Within LDA, tetragonal PdRhAs [P4/nmm] (uniaxial ε_[100] = +1.6%, ε⊥ = 0) is found to have an electronic density of states near the Fermi level (within about 0.2 eV) of 0.145 states/eV per atom, an energy difference ΔE with respect to the unstrained lattice of 2.909 meV atom⁻¹ and a uniaxial normal stress (compression negative) of 3.904 GPa.

CuCoPtPd [Pmmm] was studied in PET-OMat-S (machine-learned potential), where its volume per atom equals 13.6 Å³/atom.

Within MACE-MPA-0 (machine-learned potential), triclinic Cr3As2O8 [P-1] (remark: not the ground state; without LO-TO splitting) is found to have a top zone-centre optical mode of 841 cm-1.

Within GLLB-SC, monoclinic TaBiPb2O6 [C2/m] (ε_biax = -1% in the (100) plane) is found to have a calculated electronic band gap of 3.62 eV.

Within MACE-MPA-0 (machine-learned potential), La18Ir3CoNi2 [P-1] (at 6 GPa) is found to have a volume per atom of 27.6 Å³/atom.

Within optB86b-vdW, rhombohedral Cu3Se2 [R32] is found to have a formation energy of -0.09 eV/atom. Measurements on Cu3Se2 (P-421m) find a formation enthalpy of -94.6 kJ/mol (powder, 298.15 K, EMF).

trigonal W2AlNaO8 [P-3m1] was studied in r2SCAN, where its threshold energy for strong absorption (10 per micrometer) equals 5.193 eV, its reflectivity at 589 nm equals 10.53 %, its real refractive index (589 nm) equals 1.961, its extinction coefficient k at 589 nm equals 0.000, its real refractive index (193 nm) equals 1.792 and its extinction coefficient k at 193 nm equals 0.935. Experiment gives W2AlNaO8 (orthorhombic) a refractive index of 1.702 (at 589 nm, greatest principal value).

Within mBEEF, orthorhombic Sn3Cu6AgNi2 [Imm2] (under an applied pressure of 20 GPa) is found to have an electronic density of states near the Fermi level (within about 0.4 eV) of 0.336 states/eV per atom.

hexagonal ScKTe2 [P63/mmc] was studied in HSE06, where its average electron effective mass equals 0.59 m_e.

Within rSCAN, cubic AlPd3 [Fm-3m] (remark: doubtful: it includes the strain energy of another functional's geometry) is found to have an E − E(Pm-3m) of 20.88 meV atom⁻¹.

Within PET-MAD-S 1.6 (machine-learned potential), Ca2Pd6B [Fm-3m] is found to have a volume per atom of 16.1 Å³/atom.

NbMnAl [P63/mmc] was studied in HISS, where its net magnetic moment μ equals 0.89 μB per atom.